intermetallic Ta54Be in P4/mmm, tetragonal, spin-restricted | r2SCAN | formation energy from the elements 0.0 eV per atom
Mg18Zn17SnSe18S18 in P3m1, trigonal | HSEsol | computed energy band gap 1.6 eV
Sr15Cu8SnO24 in P1 | r²SCAN+U | maximum local moment m_max 0.54 μB | net magnetization 0.00 T
Hg7Cd8OsTe8S8 in P1, triclinic | r²SCAN with spin-orbit coupling | overall proportion of CBM spin polarization along one axis from r2SCAN 63 % | valley splitting energy at the top of the valence band with the r2SCAN meta-GGA 0.000 meV
intermetallic MgNi in Pm-3m, cubic | r2SCAN | lowest antisite pair formation energy 1.18 eV
CuSbP2Te6 (0001) surface in R-3, rhombohedral | the study of adsorption in HSE06 (starting from r²SCAN+rVV10's structures) (remark: at this coverage) | hydrogen adsorption energy calculated with the HSE06 hybrid functional 0.75 eV
intermetallic Sr2PtZn3 (2 0 -1) surface in Cm, monoclinic | r2SCAN (remark: on the first side of (20−1), C next to Sr, H to Pt and Sr) | ΔE‡_diss from CH4(g) (r²SCAN) 0.876 eV | activation barrier E_a for CH4(ads) dissociation calculated with the r2SCAN functional 0.96 eV | transition-state (TS) energy for CH4 splitting at the r2SCAN level 0.88 eV
Ti2Sn3O10 (titanium tin oxide) in Cmm2, orthorhombic, Zn_Sn | the study of a defect (r²SCAN, against HSE06's band edges, with one trapped carrier's self-interaction removed) | defect formation enthalpy at mid-gap E_F under the growth conditions most favourable to the defect 1.19 eV
CaTi7Co16Ge8 in Fm-3m | r2SCAN | mean atomic volume 12 Å^3/atom
In2Ta2NbSe6 in R32 | r²SCAN+rVV10 | density 7.46 g/cm³ | formation energy with respect to competing phases 9 meV atom⁻¹ | E_coh per atom 4.91 eV per atom | total density of states (TDOS) at E_F 0.30 per eV per atom
K16Bi7GaCl40 (potassium bismuth gallium chloride) in Cm, monoclinic | HSEsol | computed energy band gap 4.3 eV
calcium zirconium phosphate in R-3, rhombohedral | r²SCAN+rVV10 | mean atomic volume 14 Å^3/atom
TiSn2O6 (titanium tin oxide) in P42/mnm, tetragonal | DD-r²SCANH with spin-orbit coupling | E_g^dir − E_g (DD-r2SCANH) 0.00 eV
Ba6BiP3 in P21/m, (20-1) surface | r2SCAN (remark: perhaps lowered by a distortion) | γ_surf 0.5 J m-2
nickel(II) tellurite in Pnma, orthorhombic | r²SCAN+U | maximum local moment m_max 1.70 μB | net magnetization 0.00 T | magnetic energy difference ΔE = E_other − E_FM (lowest-energy other order) -23.9 meV per magnetic atom; vs measured: ordered moment = 1.88 μB (for Ni, along b, 2.5 K, neutron powder diffraction)
Ga2Ge2O7 in C2/c | the Bethe-Salpeter equation (on r²SCAN's bands) | E_b^BSE (lowest singlet exciton) 0.451 eV | E(first bright exciton) − E(S_1) 147 meV | splitting between the lowest singlet and the first non-dark singlet 147 meV | total oscillator strength of the lowest bright exciton 0.65 per nm³ | polarization-maximized oscillator strength of the lowest bright excitonic transition 2.0 per nm³
(C4H4N2)(C2I2) in P-1, triclinic | r²SCAN+rVV10 | density 2.81 g/cm³ | formation energy with respect to competing phases 530 meV atom⁻¹ | E_coh per atom 4.55 eV per atom
CaS3O10 in P21/c, monoclinic | r2SCAN | elongation of the crystal's equilibrium form 1.06 | Wulff shape flatness 1.51 | relative area of the most exposed facet family in the Wulff construction 37 % | weighted surface energy γ̄ (Wulff shape) 0.22 J m-2 | E_f of a 5 nm nanoparticle -1.682 eV per atom | equilibrium morphology sphericity 0.822
ZnSn2O5 (zinc tin oxide) in Cmcm, orthorhombic | r2SCAN | shear modulus G 58 GPa | Young's modulus 155 GPa
intermetallic ScPd15Cu4 in P4/mmm, tetragonal, O_i | r2SCAN | single-atom oxygen binding energy in the host 0.98 eV | change in cell volume induced by one extra oxygen atom 9.9 Å3 | change in total magnetization of the cell upon insertion of one O atom 0.00 μB
ScSbO4 in Cmmm, orthorhombic | HSE06 | computed energy band gap 3.5 eV
ordered MgTe0.25S0.75 in Pm-3m, cubic | HSE06 | computed min. direct gap 2.67 eV
Y2NiIn8 in P4/mmm, interstitial H | r2SCAN | single-atom hydrogen binding energy in the host -0.71 eV | change in cell volume induced by one extra hydrogen atom 5.9 Å3 | change in total magnetization of the cell upon insertion of one H atom 0.00 μB
Al2SiSe in I-42d, tetragonal | HSE06 | computed energy band gap 1.8 eV